Calculated properties

Formula, Symmetry, Case, Theory, Remark, Result, measured
TlGaF6, "R-3, No. 148", "(0001)-plane biaxial strain: +3%, cell clamped out of plane", HSE06, -, mean NN distance 1.936 angstrom; smallest first-neighbour distance of thallium 2.166 angstrom; longest Tl bond length in the first coordination shell 2.166 angstrom, -
Fe5Pt4Ni, "P4/mmm, No. 123", -, HSE06, -, net magnetization 1.92 μB per atom, -
MgRh6Cu, "C2/m, No. 12", -, PET-OMat-S (machine-learned potential), -, min. optical phonon freq. at Γ (imag. as negative) 111.4 1/cm, -
WMn2Al, "P4/mmm, No. 123", -, rMS-RPBEl, -, mean atomic volume 12.8 Å³ per atom, -
CdInAsS, "R3m, No. 160", -, PBEsol, without LO-TO splitting, ω_max(Γ) 270 1/cm, -
ordered HfCuSn0.5Si0.5As, "P-4m2, No. 115", -, r2SCAN, -, K0 126 GPa, -
Zn6STe5, "P3m1, No. 156", -, LDA, -, mean atomic volume 25.3 Å³ per atom, -
MnAuAg, "I4mm, No. 107", -, PBEsol, -, "elastic stiffness c33 188.3 GPa; elastic stiffness c44 69.90 GPa; maximum local spin moment 3.812 Bohr magnetons; MCA energy density (+ easy axis, − easy plane) -0.960 MJ/m³; orbital part of the moment on the most strongly magnetic element -0.002 Bohr magnetons", -
YFeIn, "C2/m, No. 12", -, r2SCAN, -, N(E) within ~0.2 eV of EF 0.710 states/eV per atom; degree of spin polarisation around EF -17.68 %; maximum local spin moment 1.647 Bohr magnetons, -
Ca5MgTe5S, Cm, -0.75% biaxial strain in the (100) plane, HSE12, -, calculated VBM–CBM gap 2.60 eV, -
RaSrSTe, "R3m, No. 160", with the lattice vectors of BaSrSTe, r2SCAN, -, calculated VBM–CBM gap 2.03 eV, -
Ti6NiAl, "Pm-3, No. 200", -, r2SCAN, -, K0 126 GPa, -
Cr8Ru, "I4/mmm, No. 139", -, GAM, -, N(E) within ~0.2 eV of EF 1.011 states/eV per atom, -
MgHgSe2, P-6m2, -, PBEsol, -, formation energy -0.61 eV/atom, -
Ga4BPAs4, "Imm2, No. 44", -, r2SCAN0, -, calculated direct band gap 1.791 eV, -
C8H6N2O2Te4, P-1, -, r2SCAN+D3(BJ), -, formation energy 0.00 eV/atom, -
BNH5Br, "Cmc2_1, No. 36", with the lattice vectors of BNH5Cl, HSE06+D3, -, calculated VBM–CBM gap 6.62 eV, -
TiVO4, "I-4m2, No. 119", (001) in-plane biaxial strain of -0.75%, PBEsol, -, net magnetization 0.16 μB per atom, -
CsCuSe, "Cmcm, No. 63", -, HLE17, doubtful, hole effective mass (harmonic mean over directions) 0.901 m₀, -
TiNb2NiSi4, "Pm, No. 6", -, SevenNet-l3i5 (machine-learned potential), -, formation energy -0.51 eV/atom, -
Tl2SiS3, "C2/m, No. 12", with the lattice vectors of Cs2SiS3, HSE06, -, "mean NN distance 2.423 angstrom; ⟨dNN⟩ (Tl site, 7-fold coordination) 3.593 angstrom", -
VCr2MgB4, "Pmmm, No. 47", -, PBEsol, -, min. optical phonon freq. at Γ (imag. as negative) 203.0 1/cm, -
HgCd2S2Se, "P3m1, No. 156", -, LDA, -, min. optical phonon freq. at Γ (imag. as negative) 25.02 1/cm, -
MnPdPtNi, "Pmmm, No. 47", with the lattice vectors of MnCoPtNi, AM05, doubtful, average Fermi velocity 3.033 10⁵ m/s, -
Ag8Ni, "I4/mmm, No. 139", -, PBEsol, -, "calculated density 10.67 g/cm³; mean NN distance 2.778 angstrom; a-axis lattice constant 8.502 angstrom; cell length c 3.969 angstrom; ⟨dNN⟩ (Ag site, 12-fold coordination) 2.830 angstrom", -
Ti4Te3SeH4I4, R3m, -, SCAN+rVV10, -, calculated VBM–CBM gap 1.00 eV, -
LiBa2PtO6, "P4/mmm, No. 123", "P4/mmm chemical order, 33% hetero-pairs", PBEsol, -, mean atomic volume 13.0 Å³ per atom, -
CaPt6B2, P6/mmm, at 3 GPa, r2SCAN, -, mean atomic volume 16.1 Å³ per atom, -
RaAs2O6, "P-31m, No. 162", under uniaxial strain of +2.4% in the [1-100] direction, r2SCAN, -, strain energy per atom 4.479 meV per atom; longitudinal stress in uniaxial tension (+) or compression (−) 4.475 GPa, -
Sc5IrIn4, "P4/mmm, No. 123", (001) in-plane biaxial strain of -0.5%, PBEsol, -, N(E) within ~0.2 eV of EF 0.862 states/eV per atom; strain energy per atom 0.416 meV per atom; mean in-plane stress σ∥ (positive = tensile) -0.343 GPa, -
Zr4SnS10, "C2/m, No. 12", -, rev-vdW-DF2, -, mean atomic volume 22.6 Å³ per atom, -
kesterite-type Cu2ZnGeSe4, -, -, B3PW91, -, calculated VBM–CBM gap 1.42 eV, "band gap = 1.38 eV (powder, diffuse reflectance)"